{"compound": "wurtzite InN", "space_group": "P63mc, #186", "method": "PBE", "incompressibility [GPa]": 111, "lab value": "bulk modulus 139 GPa (wurtzite, X-ray)"}
{"compound": "PtCoGeSi", "space_group": "Pmn21, #31", "method": "MACE-MPA-0 (machine-learned potential)", "incompressibility [GPa]": 163}
{"compound": "Hg3SeTe2", "space_group": "I-4m2, #119", "system": "on the lattice of Cd3SeTe2", "method": "MACE-MPA-0 (machine-learned potential)", "incompressibility [GPa]": 39}
{"compound": "YLaSi2O7", "space_group": "C2, #5", "method": "PBEsol", "incompressibility [GPa]": 128}
{"compound": "PbBi2S2Te2", "space_group": "R-3m, #166", "method": "rVV10", "incompressibility [GPa]": 38}
{"compound": "Ag2InSn", "space_group": "Cmmm", "method": "PBE", "incompressibility [GPa]": 64}
{"compound": "PtCo3Si4", "space_group": "Pm, #6", "method": "GFN1-xTB (tight binding)", "incompressibility [GPa]": 166}
{"compound": "HfSi4C5", "space_group": "I-4, #82", "method": "SevenNet-l3i5 (machine-learned potential)", "incompressibility [GPa]": 192}
{"compound": "YSc2AlN4", "space_group": "P4/mmm, #123", "method": "LDA", "incompressibility [GPa]": 205}
{"compound": "Cd6SSe2Te3", "space_group": "P3m1, #156", "method": "Stillinger-Weber (force field)", "incompressibility [GPa]": 48}
{"compound": "TaAgCo2", "space_group": "P4/mmm, #123", "method": "PBEsol", "incompressibility [GPa]": 232}
{"compound": "TaP", "space_group": "P-6m2", "method": "PET-OMAD-S (machine-learned potential)", "incompressibility [GPa]": 198, "lab value": "TaP (I41md): bulk modulus 225 GPa (synchrotron XRD in a diamond anvil cell)"}
{"compound": "InB5N5P", "space_group": "Cm, #8", "method": "PET-MAD-S 1.6+D3(BJ) (machine-learned potential)", "incompressibility [GPa]": 75}
{"compound": "CuCoPtNi", "space_group": "Pmmm, #47", "method": "PET-OMat-S (machine-learned potential)", "incompressibility [GPa]": 172}
{"compound": "rocksalt TiN", "space_group": "Fm-3m, #225", "method": "PBEsol", "incompressibility [GPa]": 302, "lab value": "bulk modulus 325 GPa (cubic)"}
{"compound": "ScSi2NbO8", "space_group": "I-4m2, #119", "method": "MACE-MPA-0 (machine-learned potential)", "incompressibility [GPa]": 199}
{"compound": "PdNi3Si4", "space_group": "R3, #146", "method": "MACE-MPA-0 (machine-learned potential)", "incompressibility [GPa]": 176}
{"compound": "fcc Sc", "method": "PBE+SOC", "incompressibility [GPa]": 53, "lab value": "Sc (P63/mmc): bulk modulus 56.9 GPa"}
{"compound": "Pd3Cu3Sn2", "space_group": "Pmm2", "method": "SevenNet-l3i5 (machine-learned potential)", "incompressibility [GPa]": 126}
{"compound": "B1 ScSb", "method": "RPBE", "incompressibility [GPa]": 61, "lab value": "bulk modulus 58 GPa"}
{"compound": "MnFe2Co2", "space_group": "Fmmm, #69", "method": "MEAM (force field)", "remark": "doubtful: it relaxed to a cell whose proportions differ from the given one's by over 8%", "incompressibility [GPa]": 187}
{"compound": "CoCuSi2", "space_group": "Pmc21", "method": "PBEsol", "incompressibility [GPa]": 168}
{"compound": "Na2HgCl3", "space_group": "P-3m1, #164", "method": "PET-OMAD-S (machine-learned potential)", "incompressibility [GPa]": 29}
{"compound": "AlBNAs", "space_group": "P-6m2, #187", "method": "MACE-MPA-0+D3(BJ) (machine-learned potential)", "remark": "doubtful: it relaxed to a cell whose proportions differ from the given one's by over 8%", "incompressibility [GPa]": 137}